Task: estimate the DFT-r2SCAN result for Al1 In1 N2 Ti4 (P3̄m1).
Answer: shear modulus 117 GPa and Young's modulus 282 GPa

Q: What does DFT-HSE06 give for As2 In1 K2 Li1 (Cmce)?
A: The theoretical band gap is 1.35 eV.

Q: What does DFT-PBEsol give for the (111) face of Au1 In1 Ti6 (Pm3̄)?
A: The work function is 3.80 eV.

Q: What does r²SCAN+U give for Ca1 Cr1 F5 (C2/c)?
A: The formation energy is -3.56 eV/atom.

Q: What does DFT-r2SCAN give for Fe4 Ge1 Rh1 (P4/mmm) (remark: the magnetic order is undecided)?
A: The magnetic moment is 0.00 μB/atom.

Task: estimate the G₀W₀@r²SCAN (with r²SCAN's spin-orbit coupling added) result for Be1 O4 Y2 (Pnma).
Answer: theoretical least direct gap by G0W0 with spin-orbit coupling 6.54 eV and theoretical excess of the least direct gap over the band gap by G0W0 with spin-orbit coupling 0.00 eV

Task: estimate the DFT-r2SCAN result for the (001) surface of Li2Zr12O25 (P1).
Answer: surface energy 0.76 J/m2

Q: What does r²SCAN+rVV10 give for Li1 Rb1 Te2 Zn1 (I4̄m2) (temperature: 300)?
A: The lattice thermal conductivity along c at 300 K by the Boltzmann equation in r2SCAN is 0.96 W/(m K).

Task: estimate the DFT-r2SCAN result for the (103) face of As4 Cu4 La3 O2 (I4/mmm).
Answer: work function 4.60 eV

Q: What does HSE06+D3 give for chalcopyrite BeSiAs₂ (I4̄2d)?
A: The theoretical least direct gap is 1.56 eV, the density is 4.28 g/cm³ and the energy above competing phases is -117 meV/atom.

Q: What does r²SCAN, with independent particles give for LiYB (Cmcm)?
A: The film's extinction coefficient k at 365 nm is 1.67 and the film's refractive index n at 365 nm is 1.58.

Task: estimate the r²SCAN+rVV10 result for the (112) face of Cd1 Pt2 Sr2 (Immm).
Answer: work function 2.97 eV

Task: estimate the r²SCAN, from the optical spectrum result for Ta4CN (C2/m) (wavelength: 633, thickness: 10).
Answer: plasma energy of the free electrons 5.58 eV

Task: estimate the vdW-DF-cx result for Sb2 Sn1 Te4 (R3̄m).
Answer: volume 31.8 Å³/atom
In the lab, it shows a volume of 31.94 Å³/atom (diffraction).

Task: estimate the DFT-r2SCAN result for the (010) face of Ag3 Ba4 Mn2 O4 Se4 (Ibam).
Answer: surface energy 0.55 J/m2

Task: estimate the r²SCAN, quasi-harmonic to first order result for Hf2 N4 Zr3 (P3̄m1).
Answer: mean linear thermal expansion at 300 K by r2SCAN 6.4 10⁻⁶/K, mean linear thermal expansion from 300 to 1000 K by r2SCAN 7.4 10⁻⁶/K, mean Grüneisen parameter at 300 K by r2SCAN 1.65 and thermal pressure coefficient at 300 K by r2SCAN 4.27 MPa/K

Task: estimate the r²SCAN+rVV10 result for AgMg2InSe4 (Pmn21).
Answer: shear modulus 14 GPa and Young's modulus 39 GPa

Task: estimate the DFT-r2SCAN result for Pd3 Ta1 (Pm3̄m).
Answer: root-mean-square Fermi velocity 2.74 10⁵ m/s, plasma frequency along a 4.14 eV, plasma frequency along b 4.14 eV and plasma frequency along c 4.14 eV

Task: estimate the r²SCAN, from the optical spectrum result for Pu2 Si3 (Cmcm).
Answer: plasma energy of the free electrons 1.52 eV

Q: What does DFT-r2SCAN give for FeGeSi30 (P1)?
A: The magnetic moment is 0.00 μB/atom.

Task: estimate the Boltzmann equation in the hybrid HSE06 result for La1 N3 W1 (R3c).
Answer: share of the lattice thermal conductivity that is tunnelling between modes at 300 K by the Boltzmann equation in HSE06 7.00 %, ratio of the best direction's lattice thermal conductivity to the worst's at 300 K by the Boltzmann equation in HSE06 1.17, lattice thermal conductivity in its worst direction at 300 K by the Boltzmann equation in HSE06 6.61 W/(m K), mean width of the phonons, as a share of their frequency, in HSE06 at 300 K 1.9 % and mean lattice thermal conductivity in HSE06 at 300 K 7.35 W/(m K)

Q: What does DFT-r2SCAN give for In11 La6 Nb1 O28 (C2)?
A: The magnetic moment is 0.00 μB/atom.

Task: estimate the DFT-HSE06 result for F6 Ir1 Tl2 (P3̄m1).
Answer: theoretical band gap 1.96 eV

Q: What does DFT-r2SCAN give for Tb3MgHg2 (Cmmm)?
A: The volume is 25.8 Å³/atom.

Q: What does strained cells' levels (r²SCAN, without spin-orbit coupling) give for SrAgTeF (P4/nmm)?
A: The holes' deformation potential is 2.4 eV.

Task: estimate the DFT-r2SCAN result for the (112̄1) face of B2 Fe6 Si1 (P6̄2m).
Answer: surface energy 2.05 J/m2

Q: What does DFT-r2SCAN give for Hg1 In4 Te3 (C2/m)?
A: The formation energy is -0.28 eV/atom.

Q: What does r²SCAN+rVV10 give for Cu1 In1 S5 Zn3 (P1)?
A: The bulk modulus is 79 GPa.

Q: What does DFT-r2SCAN give for In3 O2 Sr7 (Cmmm)?
A: The density is 4.80 g/cm³, the energy above competing phases is 6 meV/atom, the cohesive energy is 3.43 eV/atom and the states at Fermi level is 0.32 per eV per atom.

Task: estimate the isotropic Eliashberg theory in r²SCAN result for Zr6Ti12O (R-3m).
Answer: superconducting temperature by isotropic Eliashberg theory in r2SCAN, with any correction for spin-orbit coupling 3.1 K

Q: What does DFT-r2SCAN give for the (123) face of Co5 Fe1 Mn6 (Immm)?
A: The work function is 4.50 eV.

Task: estimate the DFT-r2SCAN result for the (221) face of L12 ScAl₃.
Answer: surface energy 1.50 J/m2